First-principles data

Formula  Space group  Case  experiment  Theory  Remark  Result
BeNi  Pm-3m  -1.6% biaxial strain in the (001) plane  -  LAK  -  computed band gap 0.00 eV
tin(IV) oxide (SnO₂)  C2/c, #15  -  SnO2 (rutile, P42/mnm): band gap = 3.8 eV (powder, UV-vis-NIR diffuse reflectance)  r²SCAN  -  computed band gap 1.77 eV
BaIrAgIn₂  I4mm, #107  +1% [110] uniaxial strain  -  GGA-PBEsol  -  computed band gap 0.00 eV
NaNiW₂O₈  P3̄m1, #164  -  -  PBE+U  -  E_f -1.81 eV/atom
TiTaNbSi₃  I4mm, #107  -  -  SevenNet-l3i5 (machine-learned potential)  -  C11 214.8 GPa; C12 212.1 GPa; C13 22.66 GPa; C33 404.3 GPa; C44 -0.45 GPa
RbRu₄O₈  I4/m, #87  under biaxial strain of +3.6% in the (001) plane  -  PET-OMAD-S (machine-learned potential)  -  strain energy Es 19.95 meV per atom; mean biaxial stress (tension positive) 6.960 GPa
manganese selenophosphate (MnPSe₃)  C2/m, #12  at the lattice parameters of MnPS₃  unstrained MnPSe3 (R-3): optical gap = 2.27 eV (at an unstated temperature, by optical absorption)  r2SCAN0  doubtful: the step to a band edge, which was taken from another method's bands, may not hold here  computed smallest direct gap 2.717 eV
phenacite-type trigermanium tetranitride  -  under biaxial strain of -0.75% in the (0001) plane  -  GGA-PBEsol  -  out-of-plane strain ε⊥ for the (0001) orientation 0.361 %
CdHgCl₂Br₂  P2₁/m, #11  -1.6% [010] uniaxial strain  -  vdW-DF2  doubtful  direction-averaged hole mass mh (harmonic mean) 1.169 m₀
LiRhAl₂  Fm3̄m, #225  under biaxial strain of +1% in the (001) plane  -  GGA-PBEsol  -  density of electronic states g(E) within roughly 0.2 eV on either side of the Fermi level 0.368 states/eV per atom; average Fermi velocity 8.099 10⁵ m/s; strain energy Es 1.012 meV per atom; mean biaxial stress (tension positive) 1.321 GPa
CdNi₂S₂O₁₀  Fddd, #70  -  -  r²SCAN  -  magnetization M 0.00 Bohr magnetons per atom
Ge₂Bi₂Te₅  Cm, #8  -  Ge2Bi2Te5 (P-3m1): formation enthalpy = -210 kJ/mol, or -0.2418 eV/atom (powder, 298 K, EMF of concentration cells)  PET-OMat-S (machine-learned potential)  -  E_f -0.11 eV/atom
GaAlO₃  P2₁, #4  +0.75% [100] uniaxial strain  -  GGA-PBE  -  strain energy Es 0.232 meV per atom; uniaxial normal stress (compression negative) 0.635 GPa
scandium orthotantalate (ScTaO₄)  Cmc2₁, #36  -  -  SCAN  -  electron effective mass 2.04 m₀
rhombohedral RbGeI3  R3m  +3% biaxial strain in the (10-10) plane, other dimensions held  -  HSEsol  -  computed band gap 0.91 eV
WMoSi₄  C2/m, #12  -2% [100] uniaxial strain  -  PET-OMat-S (machine-learned potential)  -  volume per atom 13.5 A^3/atom
Cd₂Mg₂S₃Te  Pmmm, #47  pressure: 2 GPa  -  r²SCAN  -  distance from Cd to its farthest first-shell neighbor 2.872 Å; volume change -2.579 %
Ag5CuSn2  Pm  -  -  r²SCAN  -  volume per atom 18.1 A^3/atom
RbSn₂As₃O₁₂  R3̄, #148  -  -  PBEsol+D3  doubtful: it includes the strain energy of another functional's geometry  E_f -1.35 eV/atom
trigonal tellurium  P3₁21, #152  -  highest zone-centre phonon = 141 cm⁻¹ (Raman at room temperature)  r²SCAN  without LO-TO splitting  highest phonon wavenumber at q = 0 (without LO–TO splitting) 143 cm-1
SnSi₂O₆  C2, #5  under biaxial strain of -1.2% in the (100) plane  -  LDA  -  computed band gap 3.25 eV
Mg₂H₂GeO₅  Imm2, #44  +4.5% shear deformation between [010] and [001]  -  GGA-PBEsol  -  shear stress τ 0.500 GPa
Ge₂SSe  Pmn2₁, #31  under biaxial strain of +1.2% in the (010) plane  -  rev-vdW-DF2  -  strain energy Es 1.649 meV per atom; mean biaxial stress (tension positive) 1.079 GPa
SbGa₃P₄  R3m, #160  -  -  LAK  doubtful: it includes the strain energy of another functional's geometry  E_f -0.23 eV/atom